First-principles data

Cs₂RbFeF₆ [No. 225] by DFT-r2SCAN -> maximum atom-resolved spin moment 4.290 μB
Zr₂TiMoN₄ [No. 119], -2% biaxial strain in the (001) plane by PET-OMAD-S (machine-learned potential) -> atomic volume 10.4 Å³/atom
carbon dioxide [No. 152] by DFT-PBEsol (remark: doubtful: it includes the strain energy of another functional's geometry) -> total-energy difference E − E_P41212 83.26 meV atom⁻¹
GaAs [R-3m] by GFN1-xTB (tight binding) -> bulk modulus B 49 GPa [experiment: GaAs (F-43m): bulk modulus = 75.5 GPa]
CoAgAlSb [No. 31] by PET-OMat-S (machine-learned potential) -> lowest zone-center optical phonon frequency (negative if imaginary) 29.07 cm^-1
TaPtSe₄ [No. 10] by PBE+D3(BJ) -> unit-cell edge length a 5.747 angstrom, unit-cell edge length b 3.628 angstrom, cell parameter along the c axis 6.252 angstrom, volumetric mass density 8.813 g/cc, mean nearest-neighbour (NN) spacing 2.556 angstrom, β angle of the conventional unit cell 90.50 degrees
ordered ZrS₁.₂₅Se₀.₇₅, atomically thin sheet by HSE06@PBE -> valence band maximum below the vacuum level 6.38 eV
rubidium aluminate [No. 227], +2.4% biaxial strain in the (001) plane, other dimensions held by HSE06@PBE -> calculated VBM–CBM gap 4.84 eV
Se₅Te [No. 5] by PBE+D3(BJ) -> atomic volume 25.6 Å³/atom
Ti₃Se₄ [No. 12] by DFT-PBEsol -> d_avg (Ti site to first-shell neighbours) 2.657 angstrom
trigonal Te [P3121] by r²SCAN+D3(BJ) (remark: without LO-TO splitting) -> ω_max(Γ) 137 cm^-1 [experiment: highest zone-centre phonon = 142 cm⁻¹ (crystalline tellurium, Raman scattering)]
YScN₂ [No. 12], +1.6% uniaxial strain along [100] by SevenNet-0 (machine-learned potential) -> atomic volume 13.3 Å³/atom
CuAl2Se4 [Fd-3m] by DFT-PBEsol -> lowest zone-center optical phonon frequency (negative if imaginary) 85.03 cm^-1
Sc₂InGaN₄ [No. 65] by SevenNet-l3i5 (machine-learned potential) -> E_form -0.88 eV/atom
vacancy-ordered double perovskite Rb2SnBr6 [Fm-3m], +1% biaxial strain in the (110) plane by HSE06@PBE -> calculated minimum vertical band gap 2.325 eV
Sn₅SbAs₆ [No. 8] by PET-OMAD-S (machine-learned potential) -> atomic volume 24.6 Å³/atom
Sc3GaN4 [P4/mmm] by DFT-r2SCAN -> E_form -1.65 eV/atom
Bi3SbSeTe5 [Pm], -0.8% uniaxial strain along [100] by PBE0@PBE -> calculated minimum vertical band gap 1.052 eV
Mn₆ZnGeC₂ [No. 123] by AM05 -> electronic DOS in a window of about ±0.2 eV centered on the Fermi energy 0.767 states/eV per atom, spin polarization around the Fermi energy -30.70 %, maximum atom-resolved spin moment 1.753 μB
indium monotelluride [No. 194], +1.6% uniaxial strain along [11-20] by r²SCAN+D4 -> calculated minimum vertical band gap 0.591 eV [experiment: InTe (P63/mmc): band gap = 2.1 eV (film, 1 layer, scanning tunnelling spectroscopy)]
Fe₃Co₂Pd₅ [No. 12], +1.6% biaxial strain in the (100) plane, other dimensions held by DFT-PBE (remark: doubtful) -> strain energy 8.065 meV atom⁻¹
Ta₃Co₃Ge₂Si [No. 174] by DFT-r2SCAN (remark: doubtful: it includes the strain energy of another functional's geometry) -> E_form -0.37 eV/atom
ZrSSe, atomically thin sheet, +2% biaxial strain in its plane by PET-OMat-S (machine-learned potential) -> strain energy 7.699 meV atom⁻¹, mean normal membrane stress (tension positive) 1.474 N/m
HfZrCo₆B [No. 99] by DFT-PBE -> electronic DOS in a window of about ±0.2 eV centered on the Fermi energy 0.683 states/eV per atom, spin polarization around the Fermi energy -63.81 %, maximum atom-resolved spin moment 0.711 μB